Calculations on HfLu4Ba4O12 (P-3) with r2SCAN meta-GGA yield a cell volume per atom of 15.8 Å3/atom.

With HSE06 hybrid DFT, we obtain for ordered HgGa2Ge0.5Si0.5P4 (Pm) a cell volume per atom of 21.0 Å3/atom.

With r2SCAN meta-GGA, we obtain for CuTaSi (I4/mmm) a cell volume per atom of 13.8 Å3/atom.

With r2SCAN meta-GGA, we obtain for Ta2Sc2C3N (I4/mmm) a cell volume per atom of 11.3 Å3/atom.

With HSE06 hybrid DFT, we obtain for HfTa3SiB3O16 (P-4m2) a cell volume per atom of 9.3 Å3/atom.

With r2SCAN meta-GGA, we obtain for MnCoNiSi (F-43m) a cell volume per atom of 11.4 Å3/atom.

Calculations on Nb5C4N (P-3m1) with r2SCAN meta-GGA yield a cell volume per atom of 11.1 Å3/atom.

With DFT (PBEsol), we obtain for Mo3O3N (P6_3/m) a cell volume per atom of 11.9 Å3/atom.

Calculations on Al2CuCo4Nb5Ge3 (I-4m2) with r2SCAN meta-GGA yield a cell volume per atom of 15.5 Å3/atom.

With r2SCAN+rVV10, we obtain for Ta2N3 (P-4m2) a cell volume per atom of 10.2 Å3/atom.

Calculations on TiMoSi4 (Cmmm) with r2SCAN meta-GGA yield a cell volume per atom of 13.7 Å3/atom.

With r2SCAN meta-GGA, we obtain for ordered Rb0.25K0.75TaO3 (P4/mmm) a cell volume per atom of 12.8 Å3/atom.

Calculations on CsLiCu2Se3 (P42/mmc) with r2SCAN meta-GGA yield a cell volume per atom of 23.5 Å3/atom.

Calculations on LiSrAlSb2 (P3m1) with r2SCAN meta-GGA yield a cell volume per atom of 28.1 Å3/atom.

With r2SCAN meta-GGA, we obtain for Cu3Ge2 (Pnma) a cell volume per atom of 14.0 Å3/atom.

With DFT (PBEsol), we obtain for CaMnAlF7 (P2/m) a cell volume per atom of 14.2 Å3/atom.

Calculations on ReWB (P4/mbm) with r2SCAN meta-GGA yield a cell volume per atom of 11.8 Å3/atom.

With r2SCAN meta-GGA, we obtain for TiGe2O6 (C2/c) a cell volume per atom of 12.9 Å3/atom.

Calculations on Mo4S7 (Pm) with r2SCAN+rVV10 yield a cell volume per atom of 18.8 Å3/atom.

With r2SCAN meta-GGA, we obtain for BiMg3N (P6_3/mmc) a cell volume per atom of 17.2 Å3/atom.

With r2SCAN+rVV10, we obtain for iron ditelluride (FeTe2) (Pa-3) a cell volume per atom of 23.6 Å3/atom. When FeTe2 (Pnnm) is measured, the volume is 21.44 Å³/atom (diffraction).

With HSE06 hybrid DFT, we obtain for KLuO2 (R-3m) a cell volume per atom of 15.4 Å3/atom.

Calculations on ZrY3O6 (R-3) with r2SCAN meta-GGA yield a cell volume per atom of 14.5 Å3/atom.

Calculations on Y3CS (C2) with DFT (PBEsol) yield a cell volume per atom of 21.4 Å3/atom.

With r2SCAN+rVV10, we obtain for Ni3GaTe2 (P63/mmc) a cell volume per atom of 18.1 Å3/atom.

Calculations on Ti2CaO4 (Cmcm) with r2SCAN meta-GGA yield a cell volume per atom of 10.7 Å3/atom. In experiments on it, the volume is 10.87 Å³/atom (diffraction).

Calculations on BiSn4 (R-3m) with r2SCAN meta-GGA yield a cell volume per atom of 29.8 Å3/atom.

With r2SCAN meta-GGA, we obtain for AlMn6Si (P4/mmm) a cell volume per atom of 12.7 Å3/atom.

Calculations on Hf4Ga4Lu4Cs2O21 (P3) with r2SCANh yield a cell volume per atom of 16.1 Å3/atom.

With r2SCAN+rVV10, we obtain for KAl2GeAs (P2/m) a cell volume per atom of 24.0 Å3/atom.

Calculations on A15 IrTi3 (Pm-3n) with r2SCAN meta-GGA yield a cell volume per atom of 15.7 Å3/atom. In the lab, IrTi3 (Pm-3n) shows a volume of 15.64 Å³/atom (diffraction).

Calculations on α-germanium monotelluride with r2SCAN+rVV10 yield a cell volume per atom of 27.2 Å3/atom. In the lab, GeTe (Fm-3m) shows a volume of 26.81 Å³/atom (diffraction).